According to r²SCAN+D3(BJ), C4H8N10O8 (P-1) (+1.6% biaxial (010) strain at constant perpendicular cell length) has a mean nearest-neighbour distance of 1.198 angstrom, a minimum first-shell coordination distance d_min of C of 1.313 angstrom and a maximum distance from C to its first-shell neighbors of 1.446 angstrom.
According to r2SCAN meta-GGA, K3SeO4F (I4/mcm) has a V/N of 16.8 Å³/atom.
At the evGW0@r²SCAN level, rubidium indium bismuth chloride (Rb2InBiCl6) (Fm-3m) shows an onset energy of strong light absorption (abs. coeff. 10/μm) of 2.797 eV, a 589 nm reflectivity of 13.30 %, a refractive index at 589 nm of 2.148, an imaginary refractive index (589 nm) of 0.000, a refractive index at 193 nm of 1.704 and an imaginary refractive index (193 nm) of 0.526.
According to r²SCAN+D3(BJ), Ga2TeSe (P-6m2) has a direction-averaged hole mass mh (harmonic mean) of 0.213 m₀.
At the r2SCAN meta-GGA level, FeCo3Cd4 (P4/mmm) shows an electronic density of states near the Fermi level (within about 0.2 eV) of 0.479 states/eV per atom, a spin polarization near the Fermi level of -34.90 % and a maximum site-projected spin moment of 2.887 μB.
According to AM05, titanium palladium germanide (TiPdGe) (P-62m) (ε = +2.4% along [0001], all other strain components zero) has an electronic density of states near the Fermi level (within about 0.2 eV) of 0.594 states/eV per atom.
At the PET-MAD-S 1.6 (machine-learned potential) level, cesium lithium mercury fluoride (CsLiHgF6) (P-31c) shows a speed of sound (shear waves, polycrystal) of 1.356 km/s and a Debye temperature from elastic wave velocities of 171.4 K.
At the r2SCAN meta-GGA level, Cd6MgZnS6Se2 (Fmm2) shows a lattice parameter a of 8.277 angstrom, a b of 8.278 angstrom, a unit cell dimension c of 23.42 angstrom, a crystal density of 4.614 g cm⁻³, a mean nearest-neighbour distance of 2.497 angstrom and a minimum first-shell coordination distance d_min of Zn of 2.367 angstrom.
According to r2SCAN meta-GGA, the Sc-Zr-Ta compound Sc6ZrTa (Pmm2) has an electronic density of states near the Fermi level (within about 0.2 eV) of 1.348 states/eV per atom.
At the r2SCAN meta-GGA level, the Pd-Ni-In compound PdNiIn4 (P4/mmm) shows a heat of formation of -0.33 eV atom⁻¹.
At the r2SCAN meta-GGA level, the Ca-Pt-In-Sn compound CaPtInSn (Cmc2_1) (under 2 GPa) shows a lattice parameter a of 4.412 angstrom, a b of 10.69 angstrom, a unit cell dimension c of 7.483 angstrom, a crystal density of 8.818 g cm⁻³, a mean nearest-neighbour distance of 2.810 angstrom and an average Pt-site bond length (9 nearest neighbors) of 2.894 angstrom.
According to DFT (PBEsol), barium ruthenium oxide (BaRuO4) (I4_1/a) (remark: not the ground state) has a magnetic moment per atom of 0.33 Bohr magnetons per atom.
Measurements on unstrained MgTa2O6 (P42/mnm) find a band gap of 4.28 eV (absorption edge in optical transmission). According to DFT-LDA, trirutile MgTa2O6 (-4.5% biaxial (001) strain at constant perpendicular cell length) has a computed energy band gap of 3.12 eV.
According to vdW-DF-cx, indium gallium phosphide (InGaP2) (P3m1) ((0001) biaxial strain, ε = -1.5%) has a direction-averaged hole mass mh (harmonic mean) of 0.202 m₀.
At the HSE06 hybrid DFT level, CoCu3Ni3 (Imm2) (remark: doubtful: it includes the strain energy of another functional's geometry) shows a heat of formation of 0.05 eV atom⁻¹.
At the MACE-MPA-0 (machine-learned potential) level, Hf5C4P (Immm) shows a lowest zone-centre optic mode frequency (negative when imaginary) of 58.06 cm⁻¹.